First-principles data

formula  symmetry  system  measured  theory  remark  result
Zr2HfSiO8  Cmmm  -  -  PBE  -  electron band mass 0.78 m0
B2 NiAl  Pm3̄m, #221  (111) plane strained biaxially by +1.5%, remaining dimensions unchanged  -  EAM (force field)  -  elastic strain energy 6.048 meV atom⁻¹; mean in-plane stress (negative in compression) 5.487 GPa
PdIr₃Ge₄  Pm, #6  -  -  LAK  -  calculated band gap E_g 0.00 eV
alpha-LiBO₂  -  pressure: 4 GPa  LiBO2 (P21/c) at ambient pressure: density 2.18 g/cm³; LiBO2 (monoclinic, infinite BO2 chains, P21/c): a = 5.853, b = 4.346 Å (single crystal, P2_1/c setting, single-crystal XRD, on the paper's own axes)  PBEsol  -  unit cell dimension a 5.955 Å; b 4.339 Å; lattice parameter c 5.973 Å; ρ 2.474 g cm⁻³; average nearest-neighbour interatomic distance 1.487 Å; shortest center-to-vertex distance in the B coordination polyhedron 1.329 Å
WNbO4  Cmmm  +3% biaxial strain in the (001) plane  -  PBEsol  -  volume 11.8 Å³/atom
Zr2SbAs3S12  Pm  -  -  BLYP  doubtful  directional harmonic mean hole mass ⟨1/m_h*⟩⁻¹ 0.975 m0
ZrFe2  Fd-3m  on the lattice of ZrV2  unstrained ZrFe2 (Fd-3m): ordered moment 2.11 μB (single crystal, for Fe, 4.2 K, polarized and unpolarized neutron diffraction)  r²SCAN  -  DOS within ~0.2 eV of E_F 0.598 states/eV per atom; electron spin polarization in an energy window around E_F 13.05 %; largest local magnetic moment (spin contribution) 2.678 μ_B
MgAgP  Pnma, #62  (001) biaxial strain, ε = +3%  -  PBE  -  maximum distance from P to its first-shell neighbors 3.099 Å; lattice strain Δd/d_0 of the (001) planes -2.971 %
CoNiAl2  Cmmm  -  -  MEAM (force field)  doubtful: it relaxed to a cell whose proportions differ from the given one's by over 8%; without LO-TO splitting  ω_max(Γ) 470 cm-1
Cs2Cd2I3Br3  R-3m  -  -  PBEsol  -  polycrystalline shear modulus in the Voigt-Reuss-Hill approximation 11.66 GPa; E_Hill 30.39 GPa; c11 40.81 GPa; c12 17.72 GPa; c13 18.94 GPa; c33 38.30 GPa
CdZnTe₂  R3m, #160  -  -  PBEsol  -  lowest optical phonon frequency at Γ (imaginary shown as negative) 33.89 cm-1
Al3PAs2  P3m1  +3% shear strain between [11-20] and [0001]  -  LDA  -  calculated min. direct gap 2.129 eV
CrTeMoO9  Amm2  -  -  PBE  -  calculated band gap E_g 0.16 eV
TiTaAl₄  F222, #22  -  -  PBE  -  unit cell dimension a 5.145 Å; b 8.417 Å; lattice parameter c 9.283 Å; ρ 5.564 g cm⁻³; average nearest-neighbour interatomic distance 2.743 Å
SiGe  Cm, #8  -  -  r²SCAN  -  unit cell dimension a 13.01 Å; b 3.923 Å; lattice parameter c 5.549 Å; ρ 3.917 g cm⁻³; average nearest-neighbour interatomic distance 2.379 Å; β (conventional cell) 115.2 deg
wurtzite AlSb  -  (0001) biaxial strain, ε = +1.5%  unstrained AlSb (zincblende, F-43m): static permittivity 11  PBEsol  doubtful  static relative permittivity 13.3
In₃Te₂S  I4/mmm, #139  -  -  PBEsol  -  ΔE_f -0.31 eV per atom
LiCaAlF₆ (LiCAF)  -  -  optical gap 10.7 eV (optical absorption edge)  B3LYP  -  calculated band gap E_g 10.12 eV
cubic WO₃  -  (110) biaxial strain, ε = -0.8%  unstrained WO3 (P21/c): smallest direct gap 3.5 eV (direct optical gap, photoelectrochemical)  GW (G₀W₀@PBE)  -  calculated min. direct gap 2.304 eV
ZrO2  Pca21  -  volume 11.28 Å³/atom (diffraction)  PBEsol  -  volume 11.2 Å³/atom
Sr3Hf2SnO9  P4/mmm  +1.8% shear strain between [110] and [001]  -  PBE  -  electron band mass 0.42 m0
AlBN2  P-6m2  -  -  LDA  doubtful: it includes the strain energy of another functional's geometry  ΔE_f -0.74 eV per atom
InGa3Sb4  P3m1  +1.5% biaxial strain in the (0001) plane  -  PET-OMat-S (machine-learned potential)  -  volume 32.4 Å³/atom
GaI3O9  P63  +3.6% biaxial strain in the (0001) plane  -  CHGNet 0.3.0 (machine-learned potential)  -  elastic strain energy 4.393 meV atom⁻¹; mean in-plane stress (negative in compression) 1.289 GPa